Calculated properties

Crystal	Space group	Theory	Volume [Å³ per atom]	observed
NiS	P4/nmm	PBE+D3(BJ)	15.6	NiS (R3m): volume 13.96 Å³/atom (diffraction)